Calculated properties

Hf3NiSi4 (space group Pm)
functional: PW91+SOC
electronic density of states near the Fermi level (within about 0.2 eV): 0.463 states/eV per atom

vanadyl molybdate (VMoO5) (space group Amm2)
functional: DFT (PBEsol)
electronic density of states near the Fermi level (within about 0.2 eV): 0.367 states/eV per atom
degree of spin polarisation around EF: 57.68 %
largest atomic spin magnetic moment: 0.480 Bohr magnetons
measured: VMoO5 (P4/n): ordered moment = 0.41 μB (for V, 2 K, neutron powder diffraction)

Mo3Co (space group P4/mmm), on the lattice of Fe3Co
functional: vdW-DF-C09
electronic density of states near the Fermi level (within about 0.2 eV): 1.175 states/eV per atom
mean Fermi velocity ⟨vF⟩: 3.853 10⁵ m/s
degree of spin polarisation around EF: -6.96 %
largest atomic spin magnetic moment: 0.470 Bohr magnetons

IrScSi3 (space group I4mm), under uniaxial strain of +4.5% in the [110] direction
functional: DFT (PBEsol)
electronic density of states near the Fermi level (within about 0.2 eV): 0.326 states/eV per atom
elastic strain energy: 9.024 meV atom⁻¹
uniaxial stress σ (positive in tension): 4.099 GPa